Simulation summary

crystal  space group  system  theory  mean atomic volume [Å³ per atom]  measured
tetragonal Al2 Ni1 Ru1  P4/mmm, #123  -  GGA-PBEsol  13  -
cubic Sr1 Tl1  Pm-3m, #221  -  PBE+D3  34  volume 32.92 Å³/atom (diffraction)
Ni2TlSe2  I4/mmm  -  WC  19  volume 20.28 Å³/atom (diffraction)
rhombohedral Na2 Nb1 O6 Sb1  R-3, #148  -  GGA-PBEsol  12  -
trigonal B3 N2 Sb1  P3m1, #156  -  PET-OMat-S (machine-learned potential)  10  -
hexagonal titanium(IV) oxide  P6222, #180  -  PET-OMat-S (machine-learned potential)  20  TiO2 (P42/mnm): volume 10.40 Å³/atom (diffraction)
cubic caesium auride  Pm-3m, #221  -  PBE+D3  39  volume 38.60 Å³/atom (293 K, diffraction)
CaF2-type cobalt disilicide  -  -  PET-MAD-S 1.6 (machine-learned potential)  12  volume 12.87 Å³/atom (diffraction)
Hf3SnO8  Cmmm  -  GGA-PBE  11  -
Bi3Te2Se  P3m1  +0.5% biaxial strain in the (0001) plane  PBE+D3(BJ)  32  -
rhombohedral ordered Sc0.5Al0.5N  R-3m, #166  -  DFT-LDA  9  -
rhombohedral Ba3 Cr1 Ni1 O6  R-3c, #167  -  PBE+U  15  -